First-principles data

SOGGA11 gives δ′-Ti2N (I41/amd) (-1% biaxial strain in the (100) plane) a density of electronic states g(E) within roughly 0.2 eV on either side of the Fermi level of 0.440 states/eV per atom, a strain energy of 3.208 meV per atom and an average in-plane stress (tensile positive) of -3.675 GPa.
revTPSS predicts that Ti5Ru (P4/mmm) has a density of electronic states g(E) within roughly 0.2 eV on either side of the Fermi level of 1.371 states/eV per atom.
HSE06 gives In2AlGaN3Sb (Cm) (on the lattice of In2AlGaN3As) a density of electronic states g(E) within roughly 0.2 eV on either side of the Fermi level of 0.144 states/eV per atom.
v2-sregTM gives B4N3As (P3m1) (-1.2% biaxial strain in the (0001) plane) a density of electronic states g(E) within roughly 0.2 eV on either side of the Fermi level of 0.179 states/eV per atom.
LAK gives Ni5GeAs (P4/mmm) a density of electronic states g(E) within roughly 0.2 eV on either side of the Fermi level of 0.615 states/eV per atom.
HSE06 predicts that beta-MoGe2 (-1.6% uniaxial strain along [001]) has a density of electronic states g(E) within roughly 0.2 eV on either side of the Fermi level of 0.059 states/eV per atom, a strain energy of 4.689 meV per atom and a uniaxial tensile stress (negative in compression) of -6.486 GPa.
PBEsol gives Li2AuCu3 (P4/mmm) (on the lattice of Pd2AuCu3) a density of electronic states g(E) within roughly 0.2 eV on either side of the Fermi level of 0.315 states/eV per atom.
PBEsol gives LuZrZnCd (I4/mmm) a density of electronic states g(E) within roughly 0.2 eV on either side of the Fermi level of 0.945 states/eV per atom, a polycrystalline shear modulus in the Voigt-Reuss-Hill approximation of 26.52 GPa, an aggregate Young's modulus Y (VRH) of 72.38 GPa, an elastic constant C11 of 144.1 GPa, an elastic constant C12 of 37.81 GPa and an elastic constant C13 of 85.30 GPa.
HSE12s predicts that Au (R-3m) has a density of electronic states g(E) within roughly 0.2 eV on either side of the Fermi level of 0.247 states/eV per atom and an average band velocity magnitude at E_F of 15.30 10⁵ m/s.
r2SCAN predicts that TiHfNbIr (F-43m) has a density of electronic states g(E) within roughly 0.2 eV on either side of the Fermi level of 1.066 states/eV per atom, an average band velocity magnitude at E_F of 3.763 10⁵ m/s, a Drude plasma energy ħω_p averaged over directions of 5.642 eV and a directionally averaged resistivity–mean free path product of 7.648 10⁻¹⁶ Ω m².
HSE12s gives SrAu2Al (R-3m) (on the lattice of SrPt2Al) a density of electronic states g(E) within roughly 0.2 eV on either side of the Fermi level of 0.421 states/eV per atom and an average band velocity magnitude at E_F of 8.259 10⁵ m/s.
HISS predicts that La2AsSe (P4/mmm) has a density of electronic states g(E) within roughly 0.2 eV on either side of the Fermi level of 0.285 states/eV per atom, an average band velocity magnitude at E_F of 8.708 10⁵ m/s, a polycrystalline shear modulus in the Voigt-Reuss-Hill approximation of 45.20 GPa, an aggregate Young's modulus Y (VRH) of 113.1 GPa, an elastic constant C11 of 132.0 GPa and an elastic constant C12 of 71.07 GPa.
HISS predicts that PtPd3 (Cmmm) has a density of electronic states g(E) within roughly 0.2 eV on either side of the Fermi level of 1.162 states/eV per atom and an average band velocity magnitude at E_F of 3.628 10⁵ m/s.
r2SCAN gives PtNi2Si2 (P4/mbm) a density of electronic states g(E) within roughly 0.2 eV on either side of the Fermi level of 0.148 states/eV per atom.
mBEEF gives LaZnAuAg (R3m) a density of electronic states g(E) within roughly 0.2 eV on either side of the Fermi level of 0.675 states/eV per atom and an average band velocity magnitude at E_F of 4.700 10⁵ m/s.
r2SCAN+rVV10 gives WTiSiGe (Pmm2) a density of electronic states g(E) within roughly 0.2 eV on either side of the Fermi level of 0.367 states/eV per atom.
MS2 gives Ti3Ru5 (P-6m2) a density of electronic states g(E) within roughly 0.2 eV on either side of the Fermi level of 1.264 states/eV per atom.
r2SCAN predicts that BaCuZn2 (R-3m) has a density of electronic states g(E) within roughly 0.2 eV on either side of the Fermi level of 0.617 states/eV per atom, an average band velocity magnitude at E_F of 5.293 10⁵ m/s, a Drude plasma energy ħω_p averaged over directions of 5.146 eV, an unscreened plasma energy in the basal plane of 5.948 eV, an unscreened plasma frequency along c of 2.947 eV and a directionally averaged resistivity–mean free path product of 13.02 10⁻¹⁶ Ω m².
AM05 predicts that Pd2AgB (R3m) has a density of electronic states g(E) within roughly 0.2 eV on either side of the Fermi level of 0.239 states/eV per atom and an average band velocity magnitude at E_F of 8.085 10⁵ m/s.
LDA predicts that ZrInSb2 (Amm2) has a density of electronic states g(E) within roughly 0.2 eV on either side of the Fermi level of 0.331 states/eV per atom and an average band velocity magnitude at E_F of 6.798 10⁵ m/s.
HSE06+D3(BJ) predicts that SnTe2 (R-3m) (on the lattice of TiTe2) has a density of electronic states g(E) within roughly 0.2 eV on either side of the Fermi level of 0.497 states/eV per atom and an average band velocity magnitude at E_F of 9.133 10⁵ m/s.
HSE06 predicts that MoWB (Cmcm) has a density of electronic states g(E) within roughly 0.2 eV on either side of the Fermi level of 0.308 states/eV per atom.
SG4 gives LaPtCuGa (R3m) a density of electronic states g(E) within roughly 0.2 eV on either side of the Fermi level of 0.575 states/eV per atom and an average band velocity magnitude at E_F of 5.022 10⁵ m/s.
r2SCAN gives LaLuP2 (P4/mmm) a density of electronic states g(E) within roughly 0.2 eV on either side of the Fermi level of 0.059 states/eV per atom.
AM05 predicts that Y2Lu2O (P4/mmm) has a density of electronic states g(E) within roughly 0.2 eV on either side of the Fermi level of 1.078 states/eV per atom.
BEEF-vdW gives MgAu2ZnGa (P3m1) a density of electronic states g(E) within roughly 0.2 eV on either side of the Fermi level of 0.275 states/eV per atom.
PBEsol predicts that fcc Ir (+1.6% uniaxial strain along [110]) has a density of electronic states g(E) within roughly 0.2 eV on either side of the Fermi level of 0.914 states/eV per atom, an average band velocity magnitude at E_F of 7.871 10⁵ m/s, a Drude plasma energy ħω_p averaged over directions of 10.65 eV, a directionally averaged resistivity–mean free path product of 3.694 10⁻¹⁶ Ω m², a strain energy of 6.656 meV per atom and a uniaxial tensile stress (negative in compression) of 9.274 GPa. Experimentally, Ir (Fm-3m) has a product of resistivity and mean free path of 3.8 10⁻¹⁶ Ω m² (film, 295 K, by Fuchs' model, Fuchs-Sondheimer fit of resistivity against thickness).
LDA predicts that HfNbC2 (P4/mmm) has a density of electronic states g(E) within roughly 0.2 eV on either side of the Fermi level of 0.293 states/eV per atom and an average band velocity magnitude at E_F of 7.128 10⁵ m/s.
revTPSS predicts that D022 NbPd3 (+1.8% shear strain between [110] and [001]) has a density of electronic states g(E) within roughly 0.2 eV on either side of the Fermi level of 0.467 states/eV per atom and an average band velocity magnitude at E_F of 4.552 10⁵ m/s.
r2SCAN gives WGe2 (I4/mmm) (-1% biaxial strain in the (001) plane) a density of electronic states g(E) within roughly 0.2 eV on either side of the Fermi level of 0.227 states/eV per atom, an average band velocity magnitude at E_F of 4.758 10⁵ m/s, a strain energy of 4.221 meV per atom and an average in-plane stress (tensile positive) of -4.462 GPa.
r2SCAN predicts that Tl2Se (P-3m1) has a density of electronic states g(E) within roughly 0.2 eV on either side of the Fermi level of 0.042 states/eV per atom.
LAK predicts that TaRuNiCu (Pmmm) (-1.6% biaxial strain in the (001) plane) has a density of electronic states g(E) within roughly 0.2 eV on either side of the Fermi level of 0.187 states/eV per atom and an average band velocity magnitude at E_F of 4.228 10⁵ m/s.